crystal	symmetry	system	method	remark	result	measured
tetragonal VMn₄Al₈	I4/mmm, #139	-	PBE	-	largest local magnetic moment (spin contribution) 1.560 Bohr magnetons	-
monoclinic SnGeO₄	P2₁/c, #14	(001) biaxial strain, ε_∥ = +1%, ε_⊥ = 0	HSE06@PBE	-	theoretical band gap 2.23 eV	-
trigonal InAl₅As₂Sb₄	P3m1, #156	-	r2SCAN	-	calculated density 4.351 g/cm3; average nearest-neighbor distance 2.581 Å; unit cell dimension a 4.306 Å; c-axis lattice parameter 21.07 Å; ⟨d⟩ from the Al site to its 4 NNs 2.626 Å	-
BaSrHgSb2	P3m1	-	PBEsol	-	calculated density 6.435 g/cm3; average nearest-neighbor distance 3.166 Å; unit cell dimension a 4.882 Å; c-axis lattice parameter 8.365 Å; average distance from the Sb site to its first coordination shell 3.235 Å	-
cubic KAgSnF₆	F4̄3m, #216	-	PBE	-	calculated density 3.597 g/cm3; average nearest-neighbor distance 2.183 Å; unit cell dimension a 8.884 Å; ⟨d⟩ from the Sn site to its 6 NNs 2.009 Å	-
TiSiO4	P2	+3% biaxial strain in the (100) plane	PBEsol	doubtful	directionally averaged hole effective mass (harmonic mean) 2.232 m_0	-
monoclinic WReSe₄	Pm, #6	-	r2SCAN+rVV10	doubtful: it includes the strain energy of another functional's geometry	formation enthalpy -0.44 eV/atom	-
BaSrPt2O6	P-6m2	-	HSE03	-	theoretical band gap 3.09 eV	-
tetragonal Fe₂Co₃Ni₃	P4̄m2, #115	-2.4% biaxial strain parallel to (001)	PBEsol	-	V/N 10.4 A^3/atom	-
trigonal Ga₄TeSe₂S	P3m1, #156	-	PBEsol+D3	-	theoretical direct band gap 0.587 eV	-
wurtzite CuCl	-	-0.5% biaxial strain parallel to (0001)	SevenNet-l3i5 (machine-learned potential)	without LO-TO splitting	top zone-centre optical mode 237 cm^-1	unstrained CuCl (F-43m): highest zone-centre phonon = 173 cm⁻¹ (single crystal, 80 K, Raman)
cubic MnAu	Pm3̄m, #221	-	PBE	not the ground state	net magnetization 2.08 Bohr magnetons per atom	-
orthorhombic BiNbO₄	Cmmm, #65	at 12 gigapascals	PBEsol	-	unit cell dimension a 7.035 Å; cell length b 7.051 Å; c-axis lattice parameter 3.167 Å; calculated density 7.736 g/cm3; average nearest-neighbor distance 2.001 Å; shortest O–X distance (X in the first shell) 1.903 Å	BiNbO4 (phase not stated) at ambient pressure: density = 7.297 g/cm³ (from XRD lattice parameters)
rhombohedral ZrSn₃S₈	R3̄m, #166	-	r2SCAN	-	effective mass of electrons 0.46 m_0	-
rhombohedral Ba₂OS	R3̄m, #166	+1% biaxial strain parallel to (0001)	HSE06@PBE	-	theoretical band gap 3.10 eV	-
monoclinic CoRuNi₂Ge₄	Pm, #6	+2.4% uniaxial deformation along [010], cell otherwise fixed	PBE	-	density of electronic states g(E) within roughly 0.2 eV on either side of the Fermi level 0.392 states/eV per atom	-